{"formula": "Zn2PN3", "sg": "Cmc21", "xc": "HSE06 hybrid DFT", "lattice constant a [Å]": 9.361, "lattice constant b [Å]": 5.464, "lattice constant c [Å]": 4.921, "density [g/cm³]": 5.377, "mean distance to the nearest neighbour [Å]": 1.755, "shortest distance from P to its first shell of neighbours [Å]": 1.607, "measured": "a = 9.378, b = 5.477, c = 4.924 Å (powder X-ray diffraction, on the paper's own axes)"}
{"formula": "CsTiS2", "sg": "R3m", "xc": "r2SCAN meta-GGA", "energy of formation [eV/atom]": -1.52}